First-principles data

Within PBE+D3, a tetragonal ZnCd2S2Se(100) slab (space group #119) (4.1 Å thick film) is found to have an electron affinity (EA) of 3.6 eV.

Within DFT-LDA, a sheet of ordered In0.5Ga0.5Se0.125S0.375Te0.5 (remark: doubtful) is found to have an electron affinity (EA) of 4.2 eV.

Within GGA-PBEsol, an orthorhombic Sn2SiGe3(100) slab (space group #44) (film thickness: 6.3 Å, termination: H) is found to have an electron affinity (EA) of 3.8 eV.

Within GGA-PBE, a hexagonal ordered Mg0.5Zn0.5O(11-20) slab (space group #187) (7.0 Å thick film) is found to have an electron affinity (EA) of 3.4 eV.

A sheet of orthorhombic ordered SnS1.5Se0.5 (space group #26) (number of layers: 1) was studied in PBEsol+D3(BJ) (remark: doubtful), where its electron affinity (EA) equals 5.1 eV.

Within HSE06@PBE, a sheet of rhombohedral Bi2Te3 (space group #166) (3-layer slab) is found to have an electron affinity (EA) of 4.3 eV. Measurements on Bi2Te3 (R-3m) find an electron affinity of 5.2 eV.

a trigonal MgGeN2(11-20) slab (space group #156) (9.6 Å thick film) was studied in vdW-DF-C09, where its electron affinity (EA) equals 3.9 eV.

A sheet of 2H-MoTe2 (3-layer slab) was studied in DFT-LDA, where its electron affinity (EA) equals 4.2 eV. In experiments on MoTe2 (P63/mmc), the electron affinity is 4.14 eV (film, 5.6 nm, UPS valence edge combined with the Tauc gap).

Within LDA+U, a ZnTe(110) slab (6.4 Å thick film) is found to have an electron affinity (EA) of 4.0 eV. In the lab, ZnTe (zincblende, F-43m) shows an electron affinity of 3.53 eV.

Within GGA-PBEsol, a rock-salt CsCl(001) slab (13.8 Å thick film) is found to have an electron affinity (EA) of 1.1 eV.

Within r²SCAN, a GaAs(110) slab (4.1 Å thick film) is found to have an electron affinity (EA) of 3.7 eV. As measured, it has an electron affinity of 4.07 eV (single crystal, (110) face, photoelectric threshold minus gap).

Within optB88-vdW, a trigonal GeSi5(11-20) slab (space group #156) (film thickness: 7.8 Å, termination: H) is found to have an electron affinity (EA) of 3.6 eV.

Within rev-vdW-DF2, a sheet of rhombohedral Sc2Se2Te (space group #166) (number of layers: 1) is found to have an electron affinity (EA) of 4.8 eV.

The (11-20) surface of A-type Y2O3 (space group P-3m1) (7.3 Å film) was studied in GGA-PBE, where its electron affinity (EA) equals 1.6 eV. Experimentally, Y2O3 (Ia-3) has an electron affinity of 1.84 eV.

A sheet of rhombohedral In2MgSe4 (space group #166) (2-layer slab) was studied in GGA-PBE, where its electron affinity (EA) equals 4.7 eV.

Within PBEsol+D3(BJ), the (11-20) surface of HgGeNAs (space group P3m1) (3.9 Å film) is found to have an electron affinity (EA) of 3.6 eV.

Within GGA-PBEsol, the (010) surface of GeSiN2O (space group Cm) (4.5 Å film) is found to have an electron affinity (EA) of 5.5 eV.

Within GGA-PBE, an orthorhombic SnSi5(010) slab (space group #44) (film thickness: 11.9 Å, termination: H) is found to have an electron affinity (EA) of 3.7 eV.

a trigonal Ga3P2As(11-20) slab (space group #156) (7.9 Å thick film) was studied in vdW-DF-cx, where its electron affinity (EA) equals 3.9 eV.

Within GGA-PBEsol, the (0001) surface of hexagonal Na3Sb (space group P63/mmc) (14.3 Å film) is found to have an electron affinity (EA) of 2.3 eV. Measurements on Na3Sb (P63/mmc) find an electron affinity of 2.1 eV.

Within HSE06@PBE, the (11-20) surface of HgAs2O6 (space group P-31m) (9.9 Å film) is found to have an electron affinity (EA) of 5.1 eV.

The (11-20) surface of Na2Li2TeSe (space group R3m) (11.8 Å film) was studied in r2SCAN+D3(BJ), where its electron affinity (EA) equals 2.0 eV.

Within GGA-PBE, a monoclinic Hf2In2O7(010) slab (space group #12) (4.5 Å thick film) is found to have an electron affinity (EA) of 4.0 eV.

a rhombohedral Cu3InO2(0001) slab (space group #166) (13.1 Å thick film) was studied in GGA-PBE, where its electron affinity (EA) equals 4.0 eV.